DFT results

We ran the study of a defect (r²SCAN, against HSE06's band edges) on nitrogen substituting for oxygen (N_O) in MoLaO5 (#14) and found that its defect's formation energy in mid-gap, under the growth that favours it is 4.01 eV.
When NdRu2Ge2 (I4/mmm) is calculated with r²SCAN, the volume is 18.3 Å³/atom.
When Mg6B14O29PCl (#196) is calculated with r²SCAN, the bulk modulus is 148 GPa.
When GaRh2Sc (210) (#225) is calculated with r²SCAN, the surface energy is 2.03 J/m2.
We ran r²SCAN on Ti26CuC26 (Fm-3m) (no spin) and found that its formation energy is -0.86 eV/atom.
When HfY2CaTe6 (#12) is calculated with r²SCAN+rVV10, the bulk modulus is 29 GPa.
We ran vdW-DF-cx on Ta8CsTe12 (#2) and found that its surface energy of the lowest termination of the easiest face is 0.12 J/m².
We ran r²SCAN on RhRu (#51) and found that its volume is 13.6 Å³/atom.
When AlLaTeO6 (#163) is calculated with HSE06, the calculated least direct gap is 5.86 eV and the calculated band gap with spin-orbit coupling is 5.67 eV.
When Mg12TiV5O18 (C2/m) is calculated with r²SCAN+U (remark: the magnetic order is undecided), the magnetic moment is 0.03 μB/atom.
We ran TASK on Fe3Ta2Ge2 (#160) and found that its calculated excess of the least direct gap over the band gap in TASK is 0.13 eV.
In experiments on TaScBa2O6 (Fm-3m), the band gap is 4.66 eV (powder, diffuse reflectance). We ran HSE06 on double perovskite TaScBa2O6 (#225) and found that its calculated least direct gap is 4.68 eV.
We ran PET-OMat, by classical dynamics on Mn3Co3Ni8O16 (#12) (element: Co, temperature: 1500, vacancies: 0) and found that its log10 of Co's tracer diffusion coefficient (or its upper limit) at 1500 K in the perfect crystal, in dynamics under a universal potential is -6.14 cm²/s.
We ran DD-r²SCANH with spin-orbit coupling on SbSeCl (#156) and found that its calculated band gap is 1.53 eV.
When ordered Sr0.5Ca1.5CdO3 (10-1) (#12) is calculated with r²SCAN, the surface energy is 0.73 J/m2.
We ran r²SCAN on InAg32Li7F40 (101) (#81) and found that its surface energy is 0.51 J/m2.